Computed values

As measured, LiCa3OsO6 (R-3c) has a volume of 12.17 Å³/atom (290 K, diffraction). When LiCa3OsO6 (R-3c, rhombohedral) is calculated with MS2, the volume per atom is 12.0 Å^3/atom.
As measured, SbSBr (Pnma) has an optical gap of 2.22 eV (optical absorption). When SbSBr (Pnma, orthorhombic) (after r2SCAN+rVV10 structural relaxation) is calculated with CAM-B3LYP, the calculated E_g (direct) is 5.17 eV.
We ran r2SCAN+D3 on YbAgGe (P-62m, hexagonal) and found that its compression modulus is 81 GPa.
As measured, BaTiO3 (P4mm) has a = 3.995, c = 4.034 Å (tetragonal, phase stable 278-393 K). We ran PBE+D3 on tetragonal BaTiO3 (P4mm) and found that its lattice parameter a is 3.973 Å and its lattice parameter c is 4.094 Å.